Computed values

We ran WC on Zn2MgO3 in P-3m1, #164 and found that its volume is 10 Å³/atom. We ran PET-OMAD-S (machine-learned potential) on HfSn2PtS8 in C2/m, #12 (+3% biaxial strain in the (100) plane) and found that its volume is 23 Å³/atom. When V2Sn in I4/mmm, #139 (-1% biaxial strain in the (100) plane) is calculated with r2SCAN+SOC, the volume is 16 Å³/atom. When TiNiGe in Pnma, #62 (-1.5% biaxial strain in the (001) plane) is calculated with HISS (remark: doubtful: the cell isn't fully relaxed), the volume is 13 Å³/atom. We ran PET-MAD-S 1.6 (machine-learned potential) on Mo2RuAl9 in P312, #149 and found that its volume is 15 Å³/atom. We ran PET-OMAD-S (machine-learned potential) on ZrZnIn in P6_3/mmc, #194 and found that its volume is 19 Å³/atom. When FeB2 in Pmmn, #59 is calculated with DFT (r2SCAN), the volume is 8 Å³/atom. Experimentally, FeB2 (P6/mmm) has a volume of 8.12 Å³/atom (diffraction). We ran DFT (r2SCAN) on NiAs-type ScTe (+1% biaxial strain in the (11-20) plane) and found that its volume is 26 Å³/atom. When rock-salt NbC in Fm-3m, #225 (+2.25% uniaxial strain along [111]) is calculated with optB88-vdW, the volume is 12 Å³/atom. In experiments on unstrained NbC (Fm-3m), the volume is 11.16 Å³/atom (diffraction). We ran DFT (r2SCAN) on SnGe5C2 in R3m (+1.5% biaxial strain in the (0001) plane) and found that its volume is 19 Å³/atom. We ran OFR2 on In2GaAlP3Sb in Cm, #8 and found that its volume is 25 Å³/atom. When Cs2CaO2 in P-3m1, #164 is calculated with WC, the volume is 23 Å³/atom. When Ba2MoO4 in I4/mmm is calculated with hybrid DFT (HSE06), the volume is 15 Å³/atom. We ran PET-OMat-S (machine-learned potential) on Ge3Si in P-4m2, #115 (at 8 GPa) and found that its volume is 21 Å³/atom. When wurtzite GaN is calculated with DFT (LDA), the volume is 11 Å³/atom. In experiments on GaN (P63mc), the volume is 11.52 Å³/atom (diffraction). We ran optB86b-vdW on SrNiSi2 in R-3m, #166 and found that its volume is 19 Å³/atom. We ran r2SCAN+D3(BJ) on Ca3SrTa2O9 in P6_3/m, #176 and found that its volume is 15 Å³/atom. We ran PET-OMat-S (machine-learned potential) on Fe3Co2 in Fmmm, #69 and found that its volume is 11 Å³/atom. When Hf2S in P6_3/mmc, #194 (+1.5% biaxial strain in the (0001) plane) is calculated with DFT (r2SCAN), the volume is 20 Å³/atom. When Ca2SrBr6 in P-62m, #189 is calculated with DFT-PBEsol, the volume is 27 Å³/atom. When Zr4N3 in Cmmm, #65 is calculated with rMS-RPBEl, the volume is 14 Å³/atom. When marcasite-type FeSe2 in Pnnm, #58 (+1% biaxial strain in the (010) plane) is calculated with DFT-PBEsol, the volume is 16 Å³/atom. In experiments on unstrained FeSe2 (Pnnm), the volume is 16.52 Å³/atom (198 K, diffraction). When TaPt2Se5Te in Cm, #8 is calculated with HSE06+D3(BJ), the volume is 21 Å³/atom. When YScO2 in R-3m, #166 is calculated with HISS, the volume is 17 Å³/atom. When InAl2GaAsBi3 in Pm, #6 (at 3 GPa) is calculated with SOGGA, the volume is 29 Å³/atom. When K3F2Br in Immm, #71 is calculated with DFT-PBEsol, the volume is 25 Å³/atom. When Al7NAs6 in R3, #146 is calculated with DFT (r2SCAN), the volume is 20 Å³/atom. When AlB2N3 in P3m1 (at 3 GPa) is calculated with PET-OMAD-S (machine-learned potential), the volume is 7 Å³/atom. When Ag2CdI4 in P-42m is calculated with PET-MAD-S 1.6 (machine-learned potential), the volume is 38 Å³/atom. When SrGaAs in P3m1 is calculated with DFT (r2SCAN), the volume is 26 Å³/atom. When PbTe in P6_3/mmc, #194 is calculated with DFT (LDA), the volume is 33 Å³/atom. When PbTe (Fm-3m) is measured, the volume is 33.61 Å³/atom (298 K, diffraction). When Ca2Ni4B4ON in Cmmm, #65 is calculated with hybrid DFT (HSE06), the volume is 10 Å³/atom.